Task: estimate the r2SCAN+D3(BJ) result for C6N6O3 (P6_3/m, #176) (2 GPa).
Answer: lattice constant a 8.781 angstrom, unit-cell parameter c 5.192 angstrom, density ρ 1.955 g/cm³, mean NN distance 1.199 angstrom, minimum first-shell coordination distance d_min of O 1.227 angstrom and longest O–X distance (X = first-shell neighbor) 1.227 angstrom

Task: estimate the r2SCAN+SOC result for Y3Au3Ag3Al2Ga (Imm2) (remark: doubtful: it includes the strain energy of another functional's geometry).
Answer: excess enthalpy over a mechanical mixture of F-43m YAuAgAl and F-43m YAuAgGa -7.353 meV per atom

Task: estimate the PBEsol result for RbNa2P (Fm-3m, #225).
Answer: compression modulus 24 GPa

Q: What does r2SCAN-L give for CaCuRuSi2 (I-4m2, #119)?
A: The heat of formation is -0.49 eV atom⁻¹.

Q: What does r²SCAN give for NaLiAu2F8 (C2/m, #12)?
A: The maximum zone-centre phonon frequency ω_max of the modelled cell is 604.6 cm⁻¹.

Q: What does PBEsol give for CuZnHgBSe4 (I-4, #82) (remark: without LO-TO splitting)?
A: The highest optical phonon frequency at Γ is 573 cm⁻¹.

Task: estimate the WC result for MnPt (P4/mmm).
Answer: DOS near EF (about ±0.4 eV) 0.554 states/eV per atom and highest spin moment of any atom 3.609 Bohr magnetons
In experiments on it, the ordered moment is 4.3 μB (for Mn, neutron diffraction).

Task: estimate the r²SCAN result for Ta4Nb2Mo3W3 (I4/mmm, #139).
Answer: computed bandgap 0.00 eV

Task: estimate the DD-RSH-CAM result for Rb3Ag3Sb2 (R-3m, #166) (fixed Cs3Ag3Sb2 cell).
Answer: computed bandgap 2.10 eV

Task: estimate the HSE06 result for K3Ag3P2 (R-3m, #166).
Answer: computed smallest direct gap 1.813 eV and mh* (harmonic average over directions) 0.643 m_e

Q: What does r2SCAN+D3(BJ)-ATM give for BeZn3S3Se (R3m, #160)?
A: The mh* (harmonic average over directions) is 0.433 m_e.

Q: What does PET-MAD-S 1.6 (machine-learned potential) give for CsSrInI6 (P312, #149)?
A: The heat of formation is -1.48 eV atom⁻¹.

Q: What does LAK give for CaGeO2S (P4mm, #99)?
A: The heat of formation is -2.07 eV atom⁻¹.

Task: estimate the LDA result for RbAuS2 (P4/mbm).
Answer: heat of formation -0.67 eV atom⁻¹

Task: estimate the PBEsol result for ZrAs (R3m, #160) (remark: doubtful).
Answer: bulk resistivity at room temperature 43.1 micro-ohm cm
Experimentally, ZrAs (P63/mmc) has a resistivity of 393 μΩ cm (powder, 300 K, four-lead).

Q: What does HSE06 give for LaPt4Zn (P-6m2)?
A: The DOS near EF (about ±0.2 eV) is 0.462 states/eV per atom.